Benchmark for CsCl-type HfRh

### Lattice constant a
| source | value | notes |
|---|---|---|
| MS2 | 3.229 Å | calculated |
| BEEF-vdW | 3.278 Å | calculated |
| r²SCAN | 3.251 Å | calculated |
| PBE | 3.271 Å | calculated |
| HSE06 | 3.244 Å | calculated |
| PBEsol | 3.229 Å | calculated |
| LDA | 3.204 Å | calculated |
| AM05 | 3.226 Å | calculated |
| revPBE+D3 | 3.231 Å | calculated |
| PBE+D3 | 3.242 Å | calculated |
| vdW-DF3-opt2 | 3.244 Å | calculated |
| PBE0 | 3.258 Å | calculated |
| optB86b-vdW | 3.245 Å | calculated |
| HSE06+D3 | 3.213 Å | calculated |
| experiment | 3.227 Å | experimental value quoted from Pearson's Handbook |

### Formation energy
| source | value | notes |
|---|---|---|
| LAK | -0.857 eV/atom | calculated |
| r²SCAN | -0.893 eV/atom | calculated |
| PBE0 | -0.995 eV/atom | calculated |
| optB86b-vdW | -0.842 eV/atom | calculated |
| PBE | -0.823 eV/atom | calculated |
| PBE+D3 | -0.823 eV/atom | calculated |
| PET-OMat (a learned potential that was trained on PBE), at its own relaxed structure and not DFT's | -0.833 eV/atom | calculated |
| LDA | -0.84 eV/atom | calculated |
| r²SCANh | -0.95 eV/atom | calculated |
| HSE06 | -0.983 eV/atom | calculated |
| MS2 | -0.812 eV/atom | calculated |
| PBEsol | -0.818 eV/atom | calculated |
| r²SCAN+rVV10 | -0.875 eV/atom | calculated |
| B3LYP | -1.002 eV/atom | calculated |
| experiment | -191.6 kJ/mol, or -0.9929 eV/atom | formation enthalpy, experimental value quoted from Topor and Kleppa |

### Volume
| source | value | notes |
|---|---|---|
| r²SCAN | 17.22 Å³/atom | calculated |
| vdW-DF2 | 18.62 Å³/atom | calculated |
| PBE0 | 17.29 Å³/atom | calculated |
| r²SCAN+rVV10 | 17.04 Å³/atom | calculated |
| HSE06+D3 | 16.59 Å³/atom | calculated |
| PBEsol | 16.89 Å³/atom | calculated |
| MS2 | 16.84 Å³/atom | calculated |
| SCAN | 16.84 Å³/atom | calculated |
| PET-OMATPES (a learned potential that was trained on r²SCAN), at its own relaxed structure and not DFT's | 17.14 Å³/atom | calculated |
| BLYP | 18.22 Å³/atom | calculated |
| LDA | 16.44 Å³/atom | calculated |
| PET-OMat-S (machine-learned potential) | 17.45 Å³/atom | calculated |
| HSE06 | 17.22 Å³/atom | calculated |
| r²SCAN0 | 17.41 Å³/atom | calculated |
| experiment | 16.80 Å³/atom | diffraction |